Computed values

Compound; Symmetry; Case; observed; Theory; Remark; Result
RuFeP4; P2/m; +2% biaxial strain in the (001) plane, other dimensions held; -; rMS-RPBEl; -; mean electron effective mass 1.07 electron masses
Ag₃Ni₄W; I4/mmm; using the WPt₄Ag₃ cell parameters; -; PET-OMat-S (machine-learned potential); -; "elastic constant C11 84.16 GPa; elastic constant C12 35.00 GPa; elastic constant C13 15.99 GPa; elastic constant C33 0.37 GPa; elastic constant C44 26.22 GPa"
Ge₂Bi₂S₂Te₃; R3m; -; -; r2SCAN+rVV10; -; "lattice constant a 4.130 Å; lattice constant c 51.75 Å; density 6.583 g/cm³; mean distance to the nearest neighbour 2.829 Å; shortest distance from S to its first shell of neighbours 2.568 Å; longest distance from S to its first shell of neighbours 2.725 Å"
ordered Si₀.₅Ge₀.₅O₂; P-3m1; -; -; DD-r2SCANH; -; calculated band gap 6.99 eV
SrAuSn2; Cmcm; -; -; PBEsol; -; volume 26.9 Å³ per atom
Sn₂Ru; I4/mcm; uniaxial strain ∥ [100]: -1.6%; unstrained Sn2Ru (I4/mcm): volume 19.37 Å³/atom (diffraction); PET-OMat-S (machine-learned potential); -; volume 20.0 Å³ per atom
B2S2O9; C2; -; a = 7.76, b = 4.166, c = 8.613 Å (quoted from Logemann and Wickleder, on the paper's own axes); HSE06+D3; -; "lattice constant a 7.770 Å; lattice constant b 4.190 Å; lattice constant c 8.670 Å; density 2.711 g/cm³; mean distance to the nearest neighbour 1.434 Å; β of the conventional cell 94.45 °"
Zn₃PbS₂Se₂; Pmm2; -; -; PET-MAD-S 1.6 (machine-learned potential); -; volume 24.5 Å³ per atom
PtNiTe₁₀; C2/m; (001)-plane biaxial strain: +1%; -; r²SCAN; -; "longest distance from Ni to its first shell of neighbours 2.665 Å; strain normal to the (001) plane -0.695 %"
Pb2ScBiO6; R-3; -; -; TPSS; doubtful; hole mass (harmonic mean over directions) 1.871 m_e
NOClF₄; I4cm; -; -; AK13; -; calculated band gap 2.03 eV
fluorite-type tin dioxide; -; -; SnO2 (rutile, P42/mnm): formation enthalpy -138.8 kcal/mol; PBEsol; -; formation energy -1.54 eV per atom
GaHfS₂; R-3m; -; -; MACE-MPA-0 (machine-learned potential); -; volume 26.0 Å³ per atom
SbBi₃; Im-3m; -; -; OFR2; -; density of states within about 0.2 eV of the Fermi level 0.551 states/eV per atom
Be3ZnS2Te2; P3m1; -; -; AK13; -; "mean electronic relative permittivity 5.892; long-wavelength refractive index (mean over directions) 2.427; birefringence (extraordinary less ordinary index) -0.001"
Y3Zn2Ga; P-3m1; +1.6% biaxial strain in the (0001) plane; -; HSE06; -; "density of states within about 0.2 eV of the Fermi level 0.606 states/eV per atom; energy relative to the unstrained cell 5.774 meV/atom; mean in-plane stress, positive in tension 2.345 GPa"
Hf₂Cu₂In₂Se₅S; Pm; uniaxial strain ∥ [100]: +1.5%; -; PBEsol; -; volume 22.9 Å³ per atom
AgYSe₂; R-3m; using the ScAgSe₂ cell parameters; -; LAK; -; hole mass (harmonic mean over directions) 0.341 m_e
KSeO₄; P-1; +2.25% strain along [100], no Poisson relaxation; -; PBEsol; -; mean electron effective mass 1.43 electron masses
Fe₆Co; R-3m; -; -; PBEsol; -; "density 9.485 g/cm³; mean distance to the nearest neighbour 2.396 Å; lattice constant a 2.406 Å; lattice constant c 41.28 Å; mean distance from the Fe site to its 12 nearest neighbours 2.405 Å"
PtCdF₆; P-31c; using the ZnPtF₆ cell parameters; -; r²SCAN; -; "mean distance to the nearest neighbour 1.961 Å; mean distance from the Cd site to its 6 nearest neighbours 2.194 Å"
In₄HgPd; P4/mmm; using the PdZnIn₄ cell parameters; -; PET-OMat-S (machine-learned potential); -; "elastic constant C44 9.24 GPa; Poisson's ratio (Hill average) 0.428; longitudinal speed of sound in a polycrystal 3.134 km/s; transverse speed of sound in a polycrystal 1.112 km/s; elastic Debye temperature 131.2 K"
NbTi2Si3C6; P3m1; -; -; MGGAC; -; density of states within about 0.4 eV of the Fermi level 0.245 states/eV per atom
CuTa₉; Cmmm; -; -; PET-OMat-S (machine-learned potential); -; "shear modulus (Hill average) 43.14 GPa; Young's modulus (Hill average) 120.0 GPa; Poisson's ratio (Hill average) 0.391; longitudinal speed of sound in a polycrystal 3.897 km/s; transverse speed of sound in a polycrystal 1.648 km/s; elastic Debye temperature 212.9 K"
Co₃Ti₂Y; P4/mmm; using the YHf₂Co₃ cell parameters; -; PBEsol+DMFT; -; calculated band gap 0.00 eV
Al₄V₅; I4/mmm; (110)-plane biaxial strain: -1%; -; PBEsol; -; calculated band gap 0.00 eV
Cu₂SrO₂; I4₁/amd; (110)-plane biaxial strain: +0.5%; unstrained Cu2SrO2 (I41/amd): a = 5.469, c = 9.826 Å (powder), density 5.54 g/cm³ (single crystal, X-ray density, X-ray diffraction); HSE06; -; "lattice constant a 5.495 Å; lattice constant c 9.883 Å; density 5.490 g/cm³; mean distance to the nearest neighbour 1.973 Å; shortest distance from Sr to its first shell of neighbours 2.470 Å; longest distance from Sr to its first shell of neighbours 2.748 Å"
CuCa₈; Fm-3m; -; -; HSE06; doubtful; density of states within about 0.2 eV of the Fermi level 0.914 states/eV per atom
PtIrBaO₆; P312; -; -; MACE-MPA-0 (machine-learned potential); -; volume 15.9 Å³ per atom
ZnSiSbP; I2₁2₁2₁; -; -; PBEsol; -; "transverse speed of sound in a polycrystal 2.956 km/s; elastic Debye temperature 345.9 K"
Ge₂N₂O; Cmc2₁; sheared by +2.25% between the [100] and [010] axes; -; HSE06; -; "mean distance to the nearest neighbour 1.778 Å; shortest distance from N to its first shell of neighbours 1.817 Å; longest distance from N to its first shell of neighbours 1.831 Å"
HfSb; P2₁3; -; -; PBEsol; -; "density of states within about 0.2 eV of the Fermi level 0.367 states/eV per atom; shear modulus (Hill average) 65.05 GPa; Young's modulus (Hill average) 165.5 GPa; elastic constant C11 240.6 GPa; elastic constant C12 61.61 GPa; elastic constant C44 52.44 GPa"